Simulation summary

Compound & Symmetry & System & Method & Remark & Result & experiment \\
\hline
tetragonal AuCuAl$_4$ & I422 & (100) surface plane, 6.1 Å film & DFT (PBE) & - & work function Φ 4.54 eV & - \\
tetragonal CoNiSi$_4$ & P4/mmm & Mn at the Ni position (Mn$_{\mathrm{Ni}}$), 1 in 4 & DFT (PBEsol) & doubtful: it includes the strain energy of another functional's geometry & ΔE$_{sub}$ 1.22 eV & - \\
Ta8C5 & R-3m & - & DFT (PBEsol) & - & average DOS within approximately ±0.4 eV of the Fermi level 0.413 states/eV per atom & - \\
orthorhombic TiSiO$_4$ (titanium orthosilicate) & Pmn2$_1$ & - & DFT (PBE) & - & mass density 4.117 g/cm3; mean nearest-neighbour (NN) spacing 1.842 angstrom; a 2.835 angstrom; unit cell dimension b 8.992 angstrom; lattice parameter c 4.429 angstrom; average distance from Ti to its 6 nearest neighbors 1.960 angstrom & - \\
trigonal Al$_2$NP & P3m1 & (11$\bar{2}$0) surface plane, 8.7 Å film & DFT (PBE) & - & γ$_{surf}$ 0.28 J/m2 & - \\
TaMoSe4 & Cm & sheet, 2 layers & PBE+D3(BJ) & - & mean nearest-neighbour (NN) spacing 2.554 angstrom; thickness d from the bottommost to the topmost atom 9.625 angstrom; mean interlayer d-spacing 6.245 angstrom & - \\
δ′-NbN & P63/mmc & - & CHGNet 0.3.0 (machine-learned potential) & - & mean atomic volume 10.9 Å3/atom & volume = 10.55 Å³/atom (diffraction) \\
HfTaSi2 & R-3m & - & DFT (PBE) & - & average DOS within approximately ±0.2 eV of the Fermi level 0.519 states/eV per atom; mean Fermi velocity ⟨v$_F$⟩ 4.874 10⁵ m/s & - \\
orthorhombic Ta$_3$CN$_2$ & Amm2 & (010) surface plane, 13.8 Å film & DFT-LDA & - & work function Φ 4.54 eV & - \\
monoclinic Al$_4$Ga$_2$NP$_2$As$_3$ & Cm & - & DFT-LDA & - & formation energy -0.46 eV atom⁻¹ & - \\
orthorhombic Au$_2$O$_3$ (gold sesquioxide) & Fdd2 & - & DFT (PBE) & doubtful: it includes the strain energy of another functional's geometry & formation energy -0.04 eV atom⁻¹ & formation enthalpy = -13 kJ/mol (powder, differential scanning calorimetry of thermal decomposition) \\
hexagonal lanthanum sesquioxide & - & - & DFT (PBE) & - & formation energy -3.40 eV atom⁻¹ & formation enthalpy = -1793 kJ/mol (A-type (hexagonal), 298.15 K, combustion calorimetry) \\
Cu2Ga2SSe3 & C2 & neutral S vacancy, 32-atom cell, from the pure elements & rSCAN & doubtful: it includes the strain energy of another functional's geometry & defect formation enthalpy ΔH$_f$ 3.08 eV & - \\
rhombohedral NbMn & R$\bar{3}$m & (10$\bar{1}$0) surface plane, 4.3 Å film & DFT-LDA & doubtful: it includes the strain energy of another functional's geometry & γ$_{surf}$ 2.63 J/m2 & - \\
GaAl2N2As & I-4m2 & - & PET-OMat-S (machine-learned potential) & - & Hill-averaged shear modulus G$_H$ 53.76 GPa; Young's modulus (Voigt–Reuss–Hill average) 140.2 GPa; single-crystal elastic constant C11 162.1 GPa; single-crystal elastic constant C12 101.1 GPa; single-crystal elastic constant C13 91.45 GPa; single-crystal elastic constant C33 179.0 GPa & - \\
rhombohedral ZnCl$_2$ (zinc(II) chloride) & R$\bar{3}$m & sheet, 1 layer & DFT-LDA & - & VBM depth below vacuum 7.99 eV & - \\
monoclinic RuCoSi$_2$ & P2$_1$ & (100) surface plane, 9.2 Å film & DFT (r2SCAN) & - & average DOS within approximately ±0.2 eV of the Fermi level 0.424 states/eV per atom; spin polarisation of the electronic states near the Fermi level 5.13 %; highest spin moment of any atom 0.678 Bohr magnetons & - \\
InAlO3 & C2/m & - & DFT (PBEsol) & - & compression modulus 156 GPa & - \\
cuprite red copper oxide & - & (111) surface plane, 7.3 Å film & DFT (r2SCAN) & - & VBM depth below vacuum 4.86 eV & ionisation energy = 5.78 eV ((111) face, 90 K, 6 eV laser photoemission) \\
tetragonal BaSrSi$_4$ & I$\bar{4}$m2 & neutral Sr vacancy defect (v$_{\mathrm{Sr}}$), 30-atom cell, from the pure elements & vdW-DF2 & doubtful: it includes the strain energy of another functional's geometry & defect formation enthalpy ΔH$_f$ 2.80 eV & - \\
eta-AuSn$_4$ & Ccce & (110) surface plane, 11.5 Å film & r²SCAN+rVV10 & doubtful: it includes the strain energy of another functional's geometry & γ$_{surf}$ 0.62 J/m2 & - \\
trigonal Zn$_4$SSe$_2$Te & P3m1 & (11$\bar{2}$0) surface plane, 4.0 Å film & DFT-LDA & doubtful: it includes the strain energy of another functional's geometry & γ$_{surf}$ 0.43 J/m2 & - \\
NbSiC2 & P63mc & As substituting for C (next to 3 Nb and 1 Si), 1 in 16 & r²SCAN+D3(BJ)-ATM & - & average DOS within approximately ±0.4 eV of the Fermi level 0.378 states/eV per atom & - \\
trigonal WMo$_3$Se$_2$Te$_6$ & P3m1 & neutral Se-on-Te antisite defect (Se$_{\mathrm{Te}}$) (site 5 of 6), 36-atom cell & rev-vdW-DF2 & - & calculated widest gap in the density of states around E$_F$ 0.373 eV; calculated ε(lowest unoccupied) − ε(highest occupied) 0.373 eV & - \\
trigonal In$_5$GaP$_5$Sb & P3m1 & - & DFT (PBE) & - & compression modulus 55 GPa & - \\
orthorhombic Mg$_2$CdZnO$_4$ & Pmm2 & - & DFT (r2SCAN) & - & orientationally averaged effective hole mass (harmonic average) 1.317 m0 & - \\
NbMoB4 & P6/mmm & Hf substituting for Nb, 1 in 4 & rev-vdW-DF2 & - & average DOS within approximately ±0.4 eV of the Fermi level 0.375 states/eV per atom & - \\
monoclinic CoNiCu & C2/m & (100) surface plane, 18.3 Å film & DFT (PBEsol) & - & work function Φ 5.27 eV & - \\
hexagonal PtAs & P6$_3$/mmc & Ge at the As position (Ge$_{\mathrm{As}}$), 12.5% Ge & r²SCAN+rVV10 & - & average DOS within approximately ±0.4 eV of the Fermi level 0.456 states/eV per atom & - \\
RhSn & P213 & (001) surface, 10.2 Å film & rSCAN & - & work function Φ 4.49 eV & - \\
Ga5AlP6 & P3m1 & - & DFT (r2SCAN) & - & calculated widest gap in the density of states around E$_F$ 1.784 eV; calculated ε(lowest unoccupied) − ε(highest occupied) 1.784 eV & - \\
orthorhombic FeCoTe2 & Imm2 & - & DFT (PBEsol) & - & net magnetization 0.38 Bohr magnetons per atom & - \\